First-principles data

compound, symmetry, case, theory, remark, result, experiment
Y4Rh3Bi8, "P-4m2, No. 115", -, r²SCAN+rVV10, -, μ0M 0.025 T; Fermi-level spin polarization -5 %, -
Ca6Pd5Sn, "Immm, No. 71", -, r²SCAN, -, density of states at the Fermi level 0.41 per eV per atom, -
PrTbO2Br2, "P4mm, No. 99", -, HSE, 4f levels left out, calculated E_gap 5.5 eV, -
Pt2GaSi2, P63/mmc, -, r²SCAN, "metallic, and in good metals electrons carry most of the heat", Pugh's ratio B/G 3.18; longitudinal wave speed cL 4.72 km s⁻¹; transverse elastic wave velocity vt 2.22 km s⁻¹; mean sound velocity vm 2.50 km s⁻¹; Debye temperature θD 294 K; lower limit of lattice thermal conductivity 0.79 W/m-K, -
Gd2SiO4(CO3), P-1, -, r²SCAN, -, hole effective mass at 18° from [111] 2.2 m_0; hole effective mass at 10° from [1−10] 7.1 m_0; hole effective mass at 17° from the c axis 22 m_0, -
BaCu2Sb2, C2/m, -, r²SCAN, -, volume 24 A^3/atom, -
Fr2NiCl4, "I4/mmm, No. 139", -, r²SCAN+U+rVV10, -, Néel temperature TN 121 K; magnetic transition temperature (MFA) 298 K; Curie–Weiss θ -315 K; width of the magnon spectrum 77 meV; maximum spin-wave velocity 41 km s⁻¹, -
Hf2Ru5InB2, "P4/mbm, No. 127", -, r²SCAN, -, n(Hf 5d) per atom summed over filled states 2.7; band center ε_5d − EF of occupied Hf states -2.58 eV; n(Ru 4d) per atom summed over filled states 7.3; band center ε_4d − EF of occupied Ru states -2.43 eV; n(In 5s) per atom summed over filled states 1.0; band center ε_5s − EF of occupied In states -6.53 eV, -
CuSnF6, C2/c, -, r²SCAN, -, volume 13 A^3/atom, CuSnF6 (R-3): volume 13.12 Å³/atom (diffraction)
Zr8C3Sb2N3, P-3m1, 121Sb Mössbauer spectrum, r²SCAN, -, isomer shift (IS) at the Sb site relative to InSb 0.28 mm/s; quadrupole coupling eQV_zz at the Sb site 8.36 mm/s; Vzz at the Sb nucleus -19.1 ×10²¹ V/m²; quadrupole asymmetry parameter for antimony 0.00, -
V2MoGe, "P42/mmc, No. 131", -, r²SCAN, -, "ε″ (interband, 3 eV) 24; ε″ (interband, 5 eV) 9.4", -
(H3O)I·2H2O, "Cc, No. 9", -, r²SCAN+rVV10 shifted to the HSE06 gap, -, long-wavelength refractive index 1.70; electronic dielectric constant 2.91; 589 nm refractive index 1.74; birefringence in the long-wavelength limit 0.012; 589 nm birefringence 0.009; Abbe number Vd 33, -
Cu2PdSiTe4, "I-42m, No. 121", -, r²SCAN+rVV10, -, volume 26 A^3/atom, -
C9H16N2O4S, "P21, No. 4", -, r²SCAN+rVV10 shifted to the HSE06 gap, -, "photon energy at which the direct absorption coefficient reaches 1 μm⁻¹ 6.46 eV; calculated absorption onset relative to the band gap 0.20 eV; photon energy at which the direct absorption coefficient reaches 10 μm⁻¹ 7.14 eV; direct absorption coefficient at 589 nm 0.00 per μm; ideal solar cell efficiency η (thickness L = 0.5 μm, direct absorption) 0.0 %", -
BaAu3GaAl, "Cmcm, No. 63", -, r²SCAN, -, ε′(633 nm) -6.7; imaginary part of the dielectric function at 633 nm 16, -
Th4Sb2AsP, P2/m, 121Sb Mössbauer spectrum, r²SCAN+rVV10, -, average Mössbauer isomer shift (IS) referenced to InSb 1.38 mm/s, -